{"compound": "hafnium titanium nitride (HfTi2N3)", "space_group": "I4/mmm", "method": "DFT-PBEsol", "energy of formation [eV per atom]": -1.94}
{"compound": "rhenium silver chloride (ReAg2Cl6)", "space_group": "R-3", "system": "nanosheet, 1L", "method": "SevenNet-l3i5 (machine-learned potential)", "remark": "doubtful: it includes the strain energy of another functional's geometry", "energy of formation [eV per atom]": -0.59}
{"compound": "TiOCl", "space_group": "Pmmn", "system": "nanosheet, 1L", "method": "MACE-MPA-0 (machine-learned potential)", "remark": "doubtful: it includes the strain energy of another functional's geometry", "energy of formation [eV per atom]": -2.47}
{"compound": "sodium lithium sulfide (NaLi2S3)", "space_group": "Amm2", "method": "PET-OMat-S (machine-learned potential)", "energy of formation [eV per atom]": -0.86}
{"compound": "SiCO4", "space_group": "P1", "method": "DFT-PBEsol", "energy of formation [eV per atom]": -1.89}
{"compound": "4H-GaSe", "system": "nanosheet, 1L", "method": "PBE+D3(BJ)", "energy of formation [eV per atom]": -0.51}
{"compound": "intermetallic Au2Ag7InSn2", "space_group": "Amm2", "method": "DFT-PBE", "remark": "doubtful: it includes the strain energy of another functional's geometry", "energy of formation [eV per atom]": 0.06}
{"compound": "InAl3AsBi3", "space_group": "Cm", "method": "PET-OMAD-S (machine-learned potential)", "energy of formation [eV per atom]": 0.02}
{"compound": "TiSnSeS3", "system": "sheet", "method": "DFT-PBE", "energy of formation [eV per atom]": -0.74}
{"compound": "NaSi2N3", "space_group": "Cmc2_1", "method": "rSCAN", "remark": "doubtful: it includes the strain energy of another functional's geometry", "energy of formation [eV per atom]": -1.18}
{"compound": "vanadium cobalt nickel silicide (VCo2NiSi2)", "space_group": "Pmn2_1", "method": "MACE-MPA-0 (machine-learned potential)", "energy of formation [eV per atom]": -0.50}
{"compound": "Co3Ni3Sn4TeS3", "space_group": "Cm", "method": "DFT-PBEsol", "energy of formation [eV per atom]": -0.34}
{"compound": "monoclinic ZrO2", "space_group": "P21/c", "method": "DFT-PBE", "energy of formation [eV per atom]": -3.46, "experiment": "formation enthalpy -258.1 kcal/mol (monoclinic)"}
{"compound": "tin germanide (SnGe)", "space_group": "P6_3mc", "method": "PET-OMat-S (machine-learned potential)", "energy of formation [eV per atom]": 0.03}
{"compound": "tantalum niobium vanadium nitride (Ta2NbV3N6)", "space_group": "P-6", "method": "DFT-PBEsol", "energy of formation [eV per atom]": -1.29}
{"compound": "lanthanum titanium oxide (LaTiO3)", "space_group": "R-3c", "method": "DFT-PBE", "remark": "doubtful: it includes the strain energy of another functional's geometry", "energy of formation [eV per atom]": -3.19}
{"compound": "In3GaPSb3", "space_group": "Pmm2", "method": "PET-OMAD-S (machine-learned potential)", "energy of formation [eV per atom]": -0.10}
{"compound": "lead titanium oxide (PbTiO3)", "space_group": "I4/mcm", "method": "DFT (LDA)", "energy of formation [eV per atom]": -2.61, "experiment": "PbTiO3 (P4mm): formation enthalpy -1191 kJ/mol, or -2.468 eV/atom (single crystal, 298 K, Knudsen effusion mass spectrometry with DSC heat capacities)"}
{"compound": "HfZrSe2Te2", "space_group": "C2/m", "method": "PET-OMAD-S (machine-learned potential)", "remark": "doubtful: it includes the strain energy of another functional's geometry", "energy of formation [eV per atom]": -1.09}
{"compound": "GaAl3Sb3As", "space_group": "Amm2", "method": "PET-OMat-S (machine-learned potential)", "energy of formation [eV per atom]": -0.19}
{"compound": "yttrium tantalum sulfide (YTaS6)", "space_group": "Pm", "method": "PBE+D3(BJ)", "energy of formation [eV per atom]": -1.14}
{"compound": "lead bismuth telluride (PbBi2Te4)", "space_group": "R3m", "method": "rev-vdW-DF2", "energy of formation [eV per atom]": -0.25, "experiment": "PbBi2Te4 (R-3m): formation enthalpy -150 kJ/mol"}
{"compound": "intermetallic Pt3Au2Cu", "space_group": "C2/m", "method": "MACE-MPA-0 (machine-learned potential)", "energy of formation [eV per atom]": -0.04}
{"compound": "NbWSe3Te", "space_group": "P3m1", "method": "rVV10", "energy of formation [eV per atom]": -0.48}
{"compound": "TiWNi4", "space_group": "C2/m", "method": "DFT-PBE", "energy of formation [eV per atom]": -0.26}
{"compound": "ruthenium oxide (RuO2)", "space_group": "I4_1/amd", "method": "DFT-PBEsol", "energy of formation [eV per atom]": -0.92, "experiment": "RuO2 (P42/mnm): formation enthalpy -305.1 kJ/mol (298 K, Kubaschewski thermochemical tables)"}
{"compound": "titanium palladium germanide (TiPdGe)", "space_group": "P-62m", "method": "PET-OMAD-S (machine-learned potential)", "energy of formation [eV per atom]": -0.76}
{"compound": "Zn3MoN4", "space_group": "Pmn21", "method": "rev-vdW-DF2", "energy of formation [eV per atom]": -0.34}
{"compound": "Sr2ZrSnO6", "space_group": "I4/m", "method": "DFT-r2SCAN", "energy of formation [eV per atom]": -3.09}
{"compound": "In6P5As", "space_group": "Cm", "method": "DFT-PBEsol", "energy of formation [eV per atom]": -0.22}
{"compound": "sodium lithium selenide (NaLiSe2)", "space_group": "P3m1", "method": "SCAN", "remark": "doubtful: it includes the strain energy of another functional's geometry", "energy of formation [eV per atom]": -0.97}
{"compound": "delta′-Ti2N", "space_group": "I4_1/amd", "method": "MACE-MPA-0 (machine-learned potential)", "energy of formation [eV per atom]": -1.33, "experiment": "Ti2N (P42/mnm): formation enthalpy -397.4 kJ/mol (handbook value quoted as experimental)"}